DFT results

| Compound | Symmetry | Case | Method | Remark | Result | observed |
|---|---|---|---|---|---|---|
| S | P3121 | - | rSCAN | doubtful: it relaxed to a cell whose proportions differ from the given one's by over 8% | volume 26.7 Å³ per atom | S (Fddd): volume = 25.52 Å³/atom (diffraction) |
| t-zirconia | - | [110] axis strained by +1%, remaining dimensions unchanged | rigid-ion Morse (force field) | doubtful | energy relative to the unstrained cell 2.270 meV/atom; uniaxial stress, positive in tension 6.559 GPa | - |
| cubic Ag2O | Pn-3m | -1% biaxial strain in the (001) plane | PET-OMat-S (machine-learned potential) | - | lowest optical phonon at the zone centre (negative if imaginary) 31.82 cm⁻¹ | - |
| Sn2Ge2SeTe3 | - | sheet, +0.8% biaxial strain in its plane | DFT (LDA) | - | hole mass (harmonic mean over directions) 0.126 m_e; energy relative to the unstrained cell 1.079 meV/atom; mean in-plane stress, positive in tension 0.904 N/m | - |
| ZrN (zirconium nitride) | P6$_3$/mmc, hexagonal | ε$_{biax}$ = +0.75% in the (10$\bar{1}$0) plane | PET-OMat-S (machine-learned potential) | - | energy relative to the unstrained cell 1.929 meV/atom; mean in-plane stress, positive in tension 3.473 GPa | - |
| Ta$_3$SiGe$_4$ | P$\bar{4}$3m, cubic | - | DFT (r2SCAN) | doubtful: it includes the strain energy of another functional's geometry | energy of formation 0.84 eV per atom | - |
| Ti3NbSi4 | Pmmm | - | DFT (PBEsol) | - | energy of formation -0.57 eV per atom | - |
| Fe$_4$Co$_3$Ni | P4/mmm, tetragonal | +3.38% [100]/[001] shear strain | DFT (LDA) | - | density of states within about 0.2 eV of the Fermi level 1.064 states/eV per atom; spin polarisation near the Fermi level -72.42 %; largest spin moment on one atom 2.658 μB | - |
| TiO$_2$ (titanium dioxide) | Fd$\bar{3}$m, cubic | under 4.5 GPa pressure | DFT (PBE) | - | lattice constant a 8.278 Å; density 1.871 g/cm³; mean distance to the nearest neighbour 1.792 Å; shortest distance from Ti to another atom 1.792 Å | TiO2 (phase not stated) at ambient pressure: density = 4 g/cm³ |
| Hf$_2$Ge | I4/mcm, tetragonal | - | DFT (PBE) | - | density of states within about 0.2 eV of the Fermi level 0.396 states/eV per atom | - |
| AgZn$_2$GaO$_4$ | P2/m, monoclinic | +2.4% uniaxial strain parallel to [001] | DFT (PBEsol) | - | volume 11.3 Å³ per atom | - |
| Rh$_3$Cu$_4$Al$_5$ | Cmm2, orthorhombic | - | DFT (PBEsol) | - | density of states within about 0.4 eV of the Fermi level 0.447 states/eV per atom | - |
| ordered In$_{0.8}$Ga$_{0.2}$Bi | I$\bar{4}$m2, tetragonal | - | DFT (PBE) | - | elastic constant C44 17.25 GPa; Poisson's ratio (Hill average) 0.315; longitudinal speed of sound in a polycrystal 2.692 km/s; transverse speed of sound in a polycrystal 1.400 km/s; elastic Debye temperature 137.7 K | - |
| NbTi$_3$O$_8$ | C222, orthorhombic | biaxially strained by +1% in the (001) plane, cell otherwise fixed | MACE-MPA-0 (machine-learned potential) | - | energy relative to the unstrained cell 2.267 meV/atom; mean in-plane stress, positive in tension 2.907 GPa | - |
| ordered AlP$_{0.75}$As$_{0.25}$ | R3m, rhombohedral | - | DFT (PBE) | - | lowest optical phonon at the zone centre (negative if imaginary) 70.21 cm⁻¹ | - |
| ordered AlP$_{0.4}$As$_{0.6}$ | I$\bar{4}$m2, tetragonal | - | DFT (PBEsol) | - | volume 21.9 Å³ per atom | - |
| IrSi (iridium monosilicide) | P2$_1$3, cubic | +0.5% uniaxial strain parallel to [001] | CHGNet 0.3.0 (machine-learned potential) | - | energy relative to the unstrained cell -0.048 meV/atom; uniaxial stress, positive in tension -0.157 GPa | - |
| Ba$_2$SI$_2$ | Ibam, orthorhombic | +3% uniaxial strain parallel to [010] | PBE+D3 | - | calculated band gap 2.66 eV | - |
| TaO2 | R-3m | - | PBE+D3(BJ) | - | resistivity times mean free path, ρλ (in the basal plane) 6.775 10⁻¹⁶ Ω m²; resistivity times mean free path, ρλ (along c) 57.28 10⁻¹⁶ Ω m² | - |
| Zr$_4$AgCu | C2/m, monoclinic | ε$_{biax}$ = +1.5% in the (010) plane | MACE-MPA-0 (machine-learned potential) | - | volume 20.8 Å³ per atom | - |
| AlGa$_5$N$_6$ | P3m1, trigonal | - | DFT (LDA) | - | volume 10.9 Å³ per atom | - |
| CsGaSeTe | Pmm2, orthorhombic | - | DFT (PBEsol) | - | volume 38.2 Å³ per atom | - |
| ordered Sn$_{0.5}$Ge$_{0.5}$S$_{0.5}$Se$_{0.5}$ | - | free-standing 2D crystal, biaxially strained in plane by +2% | DFT (PBEsol) | doubtful | electron affinity 3.91 eV | - |
| cubic perovskite barium ruthenate | Pm$\bar{3}$m, cubic | - | DFT (r2SCAN) | - | energy of formation -2.02 eV per atom | - |
| Mg$_3$Be$_3$Zn$_2$S$_8$ | C2/m, monoclinic | under 8 GPa pressure | MACE-MPA-0 (machine-learned potential) | - | volume 14.5 Å³ per atom | - |
| ordered Zr$_{1.5}$Ti$_{0.5}$O$_3$S | Pm, monoclinic | - | DFT (r2SCAN) | doubtful | hole mass (harmonic mean over directions) 0.912 m_e | - |
| Zr$_2$N$_2$O | Pm, monoclinic | - | MACE-MPA-0 (machine-learned potential) | - | volume 11.6 Å³ per atom | - |
| ReMoS$_4$ | - | free-standing 2D crystal | DFT (PBEsol) | - | density of states within about 0.2 eV of the Fermi level 0.491 states/eV per atom | - |
| Ti$_4$PdNi$_3$Si$_4$ | Pm, monoclinic | - | MACE-MPA-0 (machine-learned potential) | without LO-TO splitting | top optical phonon 375 cm⁻¹ | - |
| alpha-germanium telluride | - | +1.2% uniaxial strain parallel to [0001] | HSE06@PBE | doubtful: the step to a band edge, which was taken from another method's bands, may not hold here | calculated band gap 0.64 eV | unstrained GeTe (R3m): optical gap = 0.8 eV (crystalline, approximate absorption edge, probably Burstein-shifted above the true gap) |
| HfO2 | Pca21 | +2.4% biaxial strain in the (001) plane | DFT (PBEsol) | - | hole mass (harmonic mean over directions) 1.892 m_e; mean in-plane stress, positive in tension 10.22 GPa | - |
| SrPbHf$_2$O$_6$ | Pmm2, orthorhombic | - | MACE-MPA-0 (machine-learned potential) | - | lowest optical phonon at the zone centre (negative if imaginary) 38.19 cm⁻¹ | - |